{"formula": "trigonal ordered Ga₀.₁₂₅Al₀.₈₇₅N", "sg": "P3m1, trigonal", "xc": "DFT (PBE)", "mean electron mass [m_e]": 0.32}
{"formula": "GeSi5N8", "sg": "R-3m", "xc": "mBJ", "theoretical band gap [eV]": 3.8}
{"formula": "orthorhombic PdCuSn₈", "sg": "C222, orthorhombic", "xc": "MACE-MPA-0 (machine-learned potential)", "remark": "without LO-TO splitting", "top optical phonon [cm-1]": 140}
{"formula": "rhombohedral ZnSnN₂", "sg": "R3m, rhombohedral", "xc": "SevenNet-0 (machine-learned potential)", "volume [Å³/atom]": 14}
{"formula": "orthorhombic ordered WS₁.₅Te₀.₅", "sg": "Imm2, orthorhombic", "case": "(010)-plane biaxial strain: +2.4%", "xc": "PBE+D3(BJ)", "lattice constant a [Å]": 3.313, "lattice constant b [Å]": 25.59, "lattice constant c [Å]": 5.694, "density [g/cm³]": 8.138, "mean distance to the nearest neighbour [Å]": 2.474, "shortest distance from W to its first shell of neighbours [Å]": 2.406}
{"formula": "Mo3VS8", "sg": "P-6m2", "xc": "DFT (PBE)", "density of states within about 0.4 eV of the Fermi level [states/eV per atom]": 0.161, "spin polarisation near the Fermi level [%]": -19.57, "largest spin moment on one atom [μB]": 0.602}
{"formula": "Zn3S2Se", "sg": "P3m1", "case": "+1.5% biaxial strain in the (0001) plane", "xc": "GLLB-SC", "mean electron mass [m_e]": 0.17}
{"formula": "monoclinic Hf₂ZrSiO₈", "sg": "P2, monoclinic", "xc": "SCAN", "remark": "doubtful", "hole mass (harmonic mean over directions) [m_e]": 3.062}
{"formula": "trigonal ordered W₀.₅Mo₀.₅SeTe", "sg": "P3m1, trigonal", "xc": "PBE+rVV10L", "mean electron mass [m_e]": 0.45}
{"formula": "elpasolite Cs₂LiYCl₆", "sg": "Fm-3m, cubic", "case": "uniaxial [110] strain of +1%", "xc": "r2SCAN meta-GGA", "remark": "without LO-TO splitting", "top optical phonon [cm-1]": 280}
{"formula": "MgCr2Ni4Ge6", "sg": "Cmmm", "xc": "DFT (PBE)", "lattice constant a [Å]": 5.004, "lattice constant b [Å]": 9.339, "lattice constant c [Å]": 7.845}
{"formula": "hexagonal Ti₄ZnSnN₂", "sg": "P-6m2, hexagonal", "case": "(0001)-plane biaxial strain: +1%", "xc": "DFT-LDA", "lattice constant a [Å]": 3.049, "lattice constant c [Å]": 13.11, "density [g/cm³]": 6.351, "mean distance to the nearest neighbour [Å]": 2.251, "shortest distance from N to its first shell of neighbours [Å]": 2.055, "longest distance from N to its first shell of neighbours [Å]": 2.079}
{"formula": "Ba2ScTaO6", "sg": "Amm2", "xc": "DFT (PBE)", "energy of formation [eV/atom]": -3.1}
{"formula": "trigonal AlBN₂", "sg": "P-3m1, trigonal", "xc": "DFT-LDA", "theoretical smallest direct gap [eV]": 1.767}
{"formula": "trigonal Ge₂As₂Te₅", "sg": "P-3m1, trigonal", "case": "uniaxial [11-20] strain of -1%", "xc": "revPBE", "theoretical band gap [eV]": 0.2}
{"formula": "cubic GaN", "sg": "Fm-3m, cubic", "case": "fixed AlN cell", "xc": "DFT (PBEsol)", "bulk modulus [GPa]": 400, "lab value": "GaN (NaCl type, Fm-3m): bulk modulus 208 GPa (high-pressure phase, equation-of-state fit, high-pressure X-ray diffraction)"}
{"formula": "cubic Ru₂FeSn", "sg": "Fm-3m, cubic", "case": "(001)-plane biaxial strain: -2.4%", "xc": "SevenNet-l3i5 (machine-learned potential)", "volume [Å³/atom]": 15, "lab value": "unstrained Ru2FeSn (Fm-3m): volume 14.91 Å³/atom (diffraction)"}
{"formula": "orthorhombic HfSi", "sg": "Cmmm, orthorhombic", "case": "initial space group Cmmm", "xc": "DFT (PBE)", "volume [Å³/atom]": 18, "lab value": "HfSi (Pnma): volume 16.97 Å³/atom (diffraction)"}
{"formula": "monoclinic ordered CoSi₀.₂₅Ge₀.₇₅", "sg": "Pm, monoclinic", "xc": "DFT (PBEsol)", "density of states within about 0.2 eV of the Fermi level [states/eV per atom]": 0.775}
{"formula": "monoclinic BaZnOSe", "sg": "Pm, monoclinic", "xc": "SevenNet-l3i5 (machine-learned potential)", "lowest optical phonon at the zone centre (negative if imaginary) [cm⁻¹]": 23.52}
{"formula": "cubic LaPbAlNbO₆", "sg": "F-43m, cubic", "case": "(001)-plane biaxial strain: -4.5%", "xc": "r2SCAN meta-GGA", "density [g/cm³]": 8.073, "mean distance to the nearest neighbour [Å]": 2.028, "shortest distance from Al to its first shell of neighbours [Å]": 1.797, "longest distance from Al to its first shell of neighbours [Å]": 2.024, "strain normal to the (001) plane [%]": 4.866}
{"formula": "ScSn3N4", "sg": "Pm-3m", "xc": "DFT (PBE)", "lowest optical phonon at the zone centre (negative if imaginary) [cm⁻¹]": 79.63}
{"formula": "GaSe", "case": "two-dimensional structure", "xc": "r2SCAN meta-GGA", "remark": "without LO-TO splitting", "top optical phonon [cm-1]": 315}
{"formula": "hexagonal NbReS₂Se₂", "sg": "P-6m2, hexagonal", "case": "(0001)-plane biaxial strain: +1.5%", "xc": "r²SCAN+D3(BJ)", "lattice constant a [Å]": 3.400, "lattice constant c [Å]": 12.26, "density [g/cm³]": 6.779, "mean distance to the nearest neighbour [Å]": 2.501, "shortest distance from S to its first shell of neighbours [Å]": 2.418, "longest distance from S to its first shell of neighbours [Å]": 2.418}
{"formula": "tetragonal BeSO₄", "xc": "DFT (PBE)", "lattice constant a [Å]": 4.603, "lattice constant c [Å]": 6.971, "density [g/cm³]": 2.362, "mean distance to the nearest neighbour [Å]": 1.507, "lab value": "a = 4.493, c = 6.894 Å (tetragonal), density 2.443 g/cm³ (tetragonal, 298 K)"}
{"formula": "MgCdSSe", "sg": "P3m1", "xc": "GW (G0W0@PBE)", "theoretical band gap [eV]": 2.3}
{"formula": "defect chalcopyrite CdAl2Te4", "sg": "I-4", "case": "-1.5% biaxial strain in the (001) plane", "xc": "DFT-LDA", "lattice constant a [Å]": 5.952, "lattice constant c [Å]": 11.88, "density [g/cm³]": 5.341, "mean distance to the nearest neighbour [Å]": 2.629, "shortest distance from Al to its first shell of neighbours [Å]": 2.605, "longest distance from Al to its first shell of neighbours [Å]": 2.619, "lab value": "unstrained CdAl2Te4 (defect chalcopyrite, I-4): a = 6.011, c = 12.21 Å (298 K, structure assignment uncertain), density 5.1 g/cm³ (structure uncertain)"}
{"formula": "orthorhombic Ta₂NbPS₁₀", "sg": "Pmm2, orthorhombic", "xc": "SevenNet-l3i5 (machine-learned potential)", "volume [Å³/atom]": 23}
{"formula": "tetragonal ordered Sc₀.₅Al₀.₅N", "sg": "P4/mmm, tetragonal", "case": "(110)-plane biaxial strain: -1.6%", "xc": "DFT (PBE)", "volume [Å³/atom]": 10}
{"formula": "orthorhombic Al₂O₃", "sg": "Pnnm, orthorhombic", "case": "at 8 GPa", "xc": "DFT (PBE)", "density [g/cm³]": 2.964, "mean distance to the nearest neighbour [Å]": 1.717, "shortest distance from O to its first shell of neighbours [Å]": 1.673, "longest distance from O to its first shell of neighbours [Å]": 1.810, "change in volume [%]": -17.32, "lab value": "Al2O3 (trigonal, R-3c) at ambient pressure: density 3.9 g/cm³"}
{"formula": "hexagonal Zr₂AgC", "sg": "P6₃/mmc, hexagonal", "case": "(0001)-plane biaxial strain: -0.5%", "xc": "PET-OMat-S (machine-learned potential)", "volume [Å³/atom]": 17}
{"formula": "rhombohedral Sc₂BiFeO₆", "sg": "R3, rhombohedral", "case": "(11-20)-plane biaxial strain: +1.5%", "xc": "DFT-LDA", "theoretical band gap [eV]": 1.0}